Calculated properties

## Pb2TiSnO6 (space group Pmm2), at 2 GPa
HSEsol results
calculated minimum vertical band gap: 3.459 eV

## MgZn$_4$O$_5$ (space group R3m, rhombohedral), ε$_{biax}$ = -2.25% in the (0001) plane
PBE results
calculated minimum vertical band gap: 0.965 eV
measured: Zn0.8Mg0.2O (alloy, Fm-3m): smallest direct gap 4.73 eV (film, abstract says band gap)

## TiSnS$_4$ (space group P2/m, monoclinic)
LDA results
remark: doubtful: it includes the strain energy of another functional's geometry
enthalpy of formation: -0.9 eV/atom

## LuFe$_2$Pb$_2$ (space group I4/mmm, tetragonal)
PBEsol results
magnetic moment per atom: 1.0 μB/atom

## CdHgZnS$_3$ (space group P3m1, trigonal)
PBEsol results
average volume per atom: 23 Å^3/atom

## Cd$_2$HgZnS$_4$ (space group P3m1, trigonal), P3m1-ordered, unlike-pair fraction 10%
PBEsol results
configurational energy relative to the ordered P3m1 structure containing 40% unlike pairs: -1.015 meV per atom

## CrGaF5 (space group Immm), +4.5% biaxial strain in the (010) plane, other dimensions held
PBEsol results
remark: doubtful
strain energy per atom: 41.71 meV per atom

## GeSiN$_2$ (space group Ima2, orthorhombic), under 2.5 GPa pressure
revPBE+D3(BJ) results
average volume per atom: 11 Å^3/atom

## In$_3$As$_2$Sb (space group P3m1, trigonal)
PBEsol results
B$_0$: 50 GPa

## CdZnTe$_2$ (space group P$\bar{4}$m2, tetragonal), ε$_{biax}$ = +1.2% in the (110) plane
PET-OMat-S (machine-learned potential) results
strain energy per atom: 1.379 meV per atom
avg. in-plane stress (+ = tension): 0.558 GPa

## beta-quartz GeO$_2$
r2SCAN results
remark: doubtful
hole conductivity effective mass (directional harmonic mean): 3.521 mₑ

## TaAsBr, two-dimensional crystal
PBE results
softest optical mode frequency at q = 0 (negative if unstable): 100.4 cm^-1